Calculated properties

La₂AsO₂ [C2/m]; HSE06; heat of formation: -2.8 eV per atom
CuLuSe₂ [I4̄2d]; r2SCAN; heat of formation: -1.2 eV per atom
BeLiP [P4/nmm]; r²SCAN+rVV10; heat of formation: -0.7 eV per atom
GeAsS [P3m1]; r²SCAN+D4; heat of formation: -0.1 eV per atom
CuLaS₂ [P2₁/c]; HSE06; heat of formation: -1.7 eV per atom
TlMoF6 [Immm]; r²SCAN+U; heat of formation: -2.5 eV per atom
Nb₃NaO₈ [C2/c]; r2SCAN; heat of formation: -2.8 eV per atom
spinel Al₂ZnSe₄; HSE06+D3; heat of formation: -1.0 eV per atom
NbScSrBaO₆ [I4̄]; HSE06; heat of formation: -3.2 eV per atom
SrLuCuFeO5 [P4mm]; r²SCAN+U; heat of formation: -2.5 eV per atom
Be₂CsAs₂ [I4/mmm]; r²SCAN+rVV10; heat of formation: -0.4 eV per atom
Pb₂La₄I [I4̄2d]; PBE; heat of formation: -0.7 eV per atom
WMnCdI₇ [C2/m]; r²SCAN+U+rVV10; heat of formation: -0.6 eV per atom
MgBaSiS₄ [Ama2]; r²SCAN+rVV10; heat of formation: -1.6 eV per atom
Pt₃Sc [Pm3̄n]; PBE; heat of formation: -0.7 eV per atom; vs observed: Pt3Sc (Pm-3m): formation enthalpy -380 kJ/mol, or -0.98 eV/atom
MnRbSb [P4/nmm]; PBE; heat of formation: -0.2 eV per atom